{"compound": "cubic SrTiO₃", "space_group": "Pm-3m", "system": "under uniaxial strain of -2% in the [001] direction", "method": "rigid-ion Morse (force field)", "energy relative to the unstrained structure [meV atom⁻¹]": 2.776, "tension-positive uniaxial stress [GPa]": -3.763}
{"compound": "GeTiO4", "space_group": "F-43m", "system": "-4.5% biaxial strain in the (001) plane", "method": "rigid-ion Morse (force field)", "volume [A^3/atom]": 21}
{"compound": "Fe₇Ni", "space_group": "P4/mmm", "system": "[110], [001] shear strain component = +3%", "method": "EAM (force field)", "energy relative to the unstrained structure [meV atom⁻¹]": 4.482, "shearing stress (τ) [GPa]": 4.114}
{"compound": "GeSi₉", "space_group": "R3m", "system": "(0001)-plane biaxial strain: -1.5%", "method": "SevenNet-0 (machine-learned potential)", "energy relative to the unstrained structure [meV atom⁻¹]": 5.375, "half-trace of the in-plane stress tensor (compression negative) [GPa]": -2.783}
{"compound": "Mg₂Cd₂HgS₅", "space_group": "R3m", "system": "under uniaxial strain of -2.25% in the [0001] direction", "method": "PBEsol", "volume [A^3/atom]": 24}
{"compound": "2H-WS₂", "space_group": "P6₃/mmc", "system": "[11-20] axis strained by -2.25%, remaining dimensions unchanged", "method": "r2SCAN+D3(BJ)", "lowest zone-center optical phonon frequency (negative if imaginary) [cm⁻¹]": 26.69}
{"compound": "hexagonal K₃Sb", "expt.": "volume = 42.02 Å³/atom (diffraction)", "method": "LDA", "volume [A^3/atom]": 40}
{"compound": "Rb₂S₃", "space_group": "Cmc2₁", "system": "at the lattice parameters of Cs₂S₃", "method": "PBEsol", "harmonic average of the effective mass of holes over crystal directions [mₑ]": 3.730}